In2PAs in P-4m2 by DFT (LDA) -> lowest zone-center optical phonon frequency (negative if imaginary) 56.26 1/cm
YLuO3 in R3c by DFT-PBEsol -> formation energy per atom -3.59 eV per atom
FeMoPBi in Pm by DFT (r2SCAN) -> calculated band-gap energy 0.00 eV
BiS$_{2}$ (bismuth sulfide) in C2/m, No. 12, uniaxial ε_[100] = +1.6%, ε$_{⊥}$ = 0 by SCAN (remark: doubtful) -> m$_{h}$* (harmonic average over directions) 0.323 m0
BiSb (bismuth antimonide) in P4/mmm, No. 123 by PET-OMat-S (machine-learned potential) -> cell volume per atom 32.8 Å3/atom
Ca2Bi2Se5 in P-3m1, on the lattice of Pb2Bi2Se5 by r2SCAN+rVV10 -> m$_{h}$* (harmonic average over directions) 0.709 m0
bcc Au by DFT (r2SCAN) -> cell volume per atom 17.7 Å3/atom; vs experiment: Au (Fm-3m): volume 16.96 Å³/atom (diffraction)
Nb2VO6 in P42/mnm by PBE+U -> formation energy per atom -2.88 eV per atom
intermetallic Fe$_{2}$Pt$_{3}$AuNi$_{2}$ in Pmm2, No. 25 by SevenNet-0 (machine-learned potential) -> G$_{H}$ 51.91 GPa, E$_{Hill}$ 141.9 GPa, isotropic Poisson ratio (VRH) 0.366, longitudinal acoustic velocity (polycrystalline average) 4.018 km s⁻¹, v$_{t}$ (polycrystal) 1.845 km s⁻¹, Debye characteristic temperature from elastic data 258.3 K
NaBiSTe in Pmm2 by DFT-PBE -> formation energy per atom -0.50 eV per atom
LiBC in P6$_{3}$/mmc, No. 194 by DFT-PBE -> lowest zone-center optical phonon frequency (negative if imaginary) 170.9 1/cm, average ε$_{∞}$ 11.70, static refractive index n(0) averaged over directions 3.421
intermetallic RuNi in R$\bar{3}$m, No. 166, +1.5% (0001) biaxial strain by DFT-PBE -> electronic density of states near the Fermi level (within about 0.2 eV) 1.425 states/eV per atom, average Fermi velocity 3.535 10⁵ m/s, energy difference ΔE with respect to the unstrained lattice 8.985 meV atom⁻¹, half-trace of the in-plane stress tensor (compression negative) 7.637 GPa
zinc-blende HfC in F-43m by PET-OMat-S (machine-learned potential) -> G$_{H}$ 47.67 GPa, E$_{Hill}$ 129.6 GPa, elastic constant C$_{11}$ 194.6 GPa, elastic constant C$_{12}$ 133.1 GPa, elastic constant C$_{44}$ 64.00 GPa; vs experiment: HfC (NaCl type, Fm-3m): shear modulus 182 GPa (298 K, sample density 11.94 g/cm3, not fully dense); HfC (rocksalt, Fm-3m): Young's modulus 420 GPa (298 K)
tetragonal BaTiO3 in P4mm, +1.6% uniaxial strain along [001], other dimensions held by DFT-PBE (remark: doubtful) -> m$_{h}$* (harmonic average over directions) 1.276 m0
Ga$_{4}$NPAs$_{2}$ in R3m, No. 160, at the lattice parameters of Al$_{4}$NPAs$_{2}$ by DFT-PBEsol -> electronic density of states near the Fermi level (within about 0.2 eV) 0.071 states/eV per atom
TaMoSTe3 in P3m1 by rev-vdW-DF2 -> crystallographic density D$_{x}$ 7.896 g cm⁻³, mean distance to the closest neighbouring atom 2.659 Å, a-axis length 3.511 Å, c 13.63 Å, mean distance d$_{avg}$ of the 6 nearest atoms from the Ta site 2.645 Å
CuMnSb (copper manganese antimonide) in I$\bar{4}$m2, No. 119 by SevenNet-0 (machine-learned potential) -> formation energy per atom 0.07 eV per atom
TiTaSe$_{2}$Te$_{2}$ in P$\bar{6}$m2, No. 187 by rVV10 -> crystallographic density D$_{x}$ 6.954 g cm⁻³, mean distance to the closest neighbouring atom 2.725 Å, a-axis length 3.606 Å, c 13.61 Å, mean distance d$_{avg}$ of the 6 nearest atoms from the Ti site 2.790 Å
Ge$_{3}$SiO$_{8}$ in R$\bar{3}$, No. 148, -2.4% (0001) biaxial strain by DFT-PBEsol -> a-axis length 6.367 Å, c 8.285 Å, crystallographic density D$_{x}$ 6.405 g cm⁻³, mean distance to the closest neighbouring atom 1.814 Å, min. Ge–1NN distance 1.844 Å, d$_{max}$ from Ge to its first coordination shell 1.957 Å
InB$_{2}$N$_{2}$P in P3m1, No. 156 by PET-OMAD-S (machine-learned potential) -> cell volume per atom 11.0 Å3/atom
SnBiSbTe4, sheet, -3% biaxial strain in its plane by MACE-MPA-0 (machine-learned potential) -> energy difference ΔE with respect to the unstrained lattice 11.46 meV atom⁻¹, mean in-plane 2D stress (positive = tensile) -2.671 N/m
MoS$_{2}$ (molybdenum sulfide), two-dimensional crystal, uniaxially strained in-plane by +1.6%, normal to a shortest lattice vector, remaining dimensions unchanged by REBO (force field) -> lowest zone-center optical phonon frequency (negative if imaginary) 281.7 1/cm
cuprite-type Ag$_{2}$O, -0.8% (001) biaxial strain by hybrid DFT (HSE06) -> calculated band-gap energy 1.22 eV; vs experiment: unstrained Ag2O (Pn-3m): band gap 1.2 eV
Ta2NbN3 in P-6, +0.5% biaxial strain in the (10-10) plane by r2SCAN+rVV10 (remark: doubtful) -> electronic density of states near the Fermi level (within about 0.2 eV) 0.093 states/eV per atom